At the M06-2X level, ordered AlAs0.5Sb0.5 [P3m1] (under 2 GPa) shows a theoretical bandgap of 3.10 eV. At the PBEsol level, Cd4Te7Zn3 [R3m] (remark: without LO-TO splitting) shows a highest-frequency Γ mode without LO–TO splitting of 191 1/cm. According to PBEsol, Cd2CuInSe4 [Cm] (remark: without LO-TO splitting) has a highest-frequency Γ mode without LO–TO splitting of 202 1/cm. At the optB88-vdW level, Pd2Sc3SiZn3 [P-62m] shows a volume of 17.1 Å3/atom. According to PBEsol, dialuminum trisulfide [R-3] (remark: without LO-TO splitting) has a highest-frequency Γ mode without LO–TO splitting of 453 1/cm. At the PBEsol level, ordered In1.5Ga0.5O3 [Cmc21] (under 12 GPa) shows a lowest q = 0 optical phonon frequency ν_opt (minus sign if imaginary) of 73.10 1/cm. At the r2SCAN level, AlBaGeZn2 [Imm2] shows a volume of 21.8 Å3/atom. According to MS-B86bl, t-zirconium(IV) oxide (under uniaxial strain of +2% in the [001] direction) has a volume of 11.7 Å3/atom. Measurements on unstrained ZrO2 (P42/nmc) find a volume of 11.16 Å³/atom (diffraction). According to r2SCAN, BiF6Tl [R-3] (+2.4% (10-10) biaxial strain, out-of-plane dimension fixed) has an E(ε) − E(0) of 2.855 meV/atom and a ⟨σ∥⟩ (tension positive) of 1.063 GPa. According to LAK, AgPt [Pm-3m] has a volume of 17.7 Å3/atom. According to SevenNet-0 (machine-learned potential), Pt5Rh [C2/m] (uniaxially strained by +3.6% along [100], zero transverse strain) has a lowest q = 0 optical phonon frequency ν_opt (minus sign if imaginary) of 43.06 1/cm. According to rVV10, C4CuN3 [Ima2] has a ΔEf of 0.31 eV atom⁻¹.